hcp Ca (space group P63/mmc), started as Cmcm
functional: MACE-MPA-0 (machine-learned potential)
volume per atom: 43 A^3/atom
lab value: Ca (Fm-3m): volume 43.63 Å³/atom (299 K, diffraction)

rock-salt CaO (space group Fm-3m), +3% uniaxial strain along [001]
functional: rigid-ion Morse (force field)
volume per atom: 14 A^3/atom
lab value: unstrained CaO (Fm-3m): volume 13.91 Å³/atom (diffraction)

B2 IrAl
functional: RPBE
volume per atom: 14 A^3/atom

CaMg2As2 (space group P-3m1), -0.75% biaxial strain in the (0001) plane
functional: PBEsol
volume per atom: 23 A^3/atom
lab value: unstrained CaMg2As2 (P-3m1): volume 23.26 Å³/atom (diffraction)

SiGe (space group P-6m2)
functional: PBE
volume per atom: 22 A^3/atom

reidite (zirconium silicate)
functional: PBE
volume per atom: 10 A^3/atom
lab value: volume 9.81 Å³/atom (diffraction)

pyrite iron(II) disulfide, at 10 GPa
functional: PBEsol
volume per atom: 12 A^3/atom
lab value: FeS2 (Pa-3) at ambient pressure: volume 13.24 Å³/atom (diffraction)

α-lithium aluminum oxide, at 1.5 GPa
functional: PBE
volume per atom: 8 A^3/atom
lab value: LiAlO2 (P41212) at ambient pressure: volume 10.52 Å³/atom (diffraction)

InAl2N3 (space group I-4m2), -3% biaxial strain in the (001) plane
functional: optB88-vdW
volume per atom: 12 A^3/atom

Rb6Te2Se (space group Immm)
functional: PBEsol
volume per atom: 47 A^3/atom

A7 antimony
functional: RPBE
volume per atom: 33 A^3/atom
lab value: volume 29.96 Å³/atom (4 K, diffraction)

alpha-Sn (space group Fd-3m), +2.25% biaxial strain in the (110) plane
functional: PET-OMAD-S (machine-learned potential)
volume per atom: 36 A^3/atom
lab value: unstrained Sn (Fd-3m): volume 34.19 Å³/atom (diffraction)

D022 hafnium trialuminide
functional: PET-OMat-S (machine-learned potential)
volume per atom: 17 A^3/atom

body-centered cubic lithium metal, started as I-43d
functional: PBE
volume per atom: 20 A^3/atom
lab value: volume 21.61 Å³/atom (293 K, diffraction)

Mo3Ru2Al (space group P4/mmm)
functional: r2SCAN
volume per atom: 15 A^3/atom

NiSn2 (space group P-3m1)
functional: RPBE
volume per atom: 21 A^3/atom